Calculated properties

| formula | symmetry | functional | remark | E_f [eV atom⁻¹] | measured |
|---|---|---|---|---|---|
| Cd₅ZnS₃Se₃ | P3m1 | GGA-PBEsol | - | -0.61 | - |
| ZrPtS₄ | P2/m | PBE+D3(BJ) | - | -0.98 | - |
| tetragonal potassium niobate | - | SCAN | - | -2.73 | KNbO3 (orthorhombic perovskite, Amm2): formation enthalpy -1336 kJ/mol (powder, 298 K, oxide melt solution calorimetry with thermochemical cycle) |
| SiGe | Cm | LAK | doubtful: it includes the strain energy of another functional's geometry | 0.04 | - |
| SrLaFeO₄ | Cmcm | GGA-PBE | - | -2.48 | - |
| ordered Mg₀.₂₅Zn₀.₇₅O | P3m1 | LAK | doubtful: it includes the strain energy of another functional's geometry | -2.08 | - |
| Na₆CS | Pmmm | PBE+D3 | doubtful: it includes the strain energy of another functional's geometry | 0.10 | - |
| Cd₃In₂ | P3̄m1 | PET-OMAD-S (machine-learned potential) | - | 0.07 | - |
| ordered YAl₀.₅In₀.₅N₂ | I4̄m2 | PET-MAD-S 1.6 (machine-learned potential) | - | -1.18 | - |
| MgHf2O5 | Cmcm | SevenNet-0 (machine-learned potential) | - | -3.36 | - |
| In₃GaNAs₃ | Pmm2 | PET-OMAD-S (machine-learned potential) | - | -0.07 | - |
| Ni4PbO8 | R-3m | PBE+U | - | -0.95 | - |